Simulation summary

ZrTiO4 [I-4m2] by derived from G0W0@r2SCAN -> computed Eg (G0W0) 3.90 eV [experiment: ZrTiO4 (alloy, Pbcn): band gap = 3.65 eV (diffuse reflectance at room temperature)]
Ba3In2O6 [I4/mmm] by derived from G0W0@r2SCAN -> computed Eg (G0W0) 2.43 eV [experiment: band gap = 2.8 eV (tetragonal, powder)]
RaThTe4 [P21], gap: G0W0, wavelength: 1064, thickness: 500 by derived from G0W0@r2SCAN -> computed Eg (G0W0) 0.73 eV
Ca3SnH2 [Cmcm] by derived from G0W0@r2SCAN -> computed Eg (G0W0) 0.88 eV
KReP2 [P63/mmc] by derived from G0W0@r2SCAN -> computed Eg (G0W0) 1.26 eV
Li3LaSbAs [P2/m], gap: G0W0, wavelength: 1064, thickness: 500 by derived from G0W0@r2SCAN -> computed Eg (G0W0) 0.65 eV
BaGaSnH [P-3m1] by derived from G0W0@r2SCAN -> computed Eg (G0W0) 0.57 eV
ZrSn [F-43m] by derived from G0W0@r2SCAN -> computed Eg (G0W0) 0.51 eV
AlGeO3 [P-31m] by derived from G0W0@r2SCAN -> computed Eg (G0W0) 6.33 eV
BaInSnH [P3m1] by derived from G0W0@r2SCAN -> computed Eg (G0W0) 0.82 eV
GeTe [Pnma] by derived from G0W0@r2SCAN -> computed Eg (G0W0) 0.67 eV [experiment: GeTe (amorphous): optical gap = 0.7 eV (298 K, Tauc extrapolation, optical absorption)]
Li3LaSb2 [P-3m1] by derived from G0W0@r2SCAN -> computed Eg (G0W0) 0.40 eV
InCl3 [C2/m] by derived from G0W0@r2SCAN -> computed Eg (G0W0) 6.08 eV
Ba2La3P3H4 [I4/mmm] by derived from G0W0@r2SCAN -> computed Eg (G0W0) 0.32 eV